Simulation summary

| Crystal | Space group | Case | expt. | Theory | Remark | Result |
|---|---|---|---|---|---|---|
| La2YAuO4 | P4/mmm | - | - | PBE | - | total magnetic moment per atom 0.00 Bohr magnetons per atom |
| TlLaHf2S6 | Pmn21 | - | - | r2SCAN+rVV10 | - | incompressibility 55 GPa |
| α-Al2O3 | - | - | volume = 8.50 Å³/atom (diffraction) | r2SCAN, at 300 K with vibrations | - | mean atomic volume at T = 300 K (r²SCAN, lattice vibrations included) 8.59 Å^3/atom |
| C7H12N2Cl2 | Cmcm | - | - | r2SCAN+D4 | - | computed band gap 3.84 eV |
| Mn2NiBe | P4/mmm | - | - | r2SCAN+rVV10 | - | max. atomic moment 3.58 μB; saturation magnetic polarisation Js 0.00 T; spin polarization ratio at the Fermi energy (absolute value) 0.0 % |
| K2Lu2MnO5 | P3m1 | - | - | r2SCAN | - | total magnetic moment per atom 0.00 Bohr magnetons per atom |
| CuAlS2 | P3m1 | - | - | r2SCAN | - | shear modulus μ 39.2 GPa; Young's modulus 104 GPa |
| Ba4Gd2Co2O11 | Cm | - | - | r2SCAN | - | total magnetic moment per atom 0.21 Bohr magnetons per atom |
| RhCuAl | P4mm | - | - | r2SCAN | - | enthalpy of formation -0.70 eV per atom |
| K3CuTe2 | R32 | - | - | r2SCAN | - | volume per atom 40.6 Å^3/atom |
| K3PdP2I | P2_1/m | gap: HSE06, wavelength: 589, thickness: 500 | - | r2SCAN+rVV10 | - | computed Kane energy EP of the lowest direct interband transition 0.00 eV |
| BPO4 | C2221 | - | BPO4 (high-cristobalite type, I-4): density = 2.76 g/cm³ (flotation) | r2SCAN | - | calculated density 2.86 g cm⁻³; E_compound − E_competing phases 16 meV/atom; cohesive energy 5.95 eV per atom |
| Ca2Co4GaSi3 | P4mm | - | - | r2SCAN | - | incompressibility 111 GPa |
| Sr2LaMn2O7 | I4mm | - | - | r2SCAN | the magnetic order is undecided | total magnetic moment per atom 0.58 Bohr magnetons per atom |
| double perovskite Ca3WO6 | - | - | volume = 12.91 Å³/atom (diffraction) | HSE06 | - | volume per atom 12.9 Å^3/atom |
| K2CuMnF6 | Cmc2_1 | element: Cu | - | r2SCAN+U+V | - | average linear-response Hubbard U (r2SCAN) 6.69 eV; average intersite interaction V with the ligands from r2SCAN linear-response theory 1.17 eV |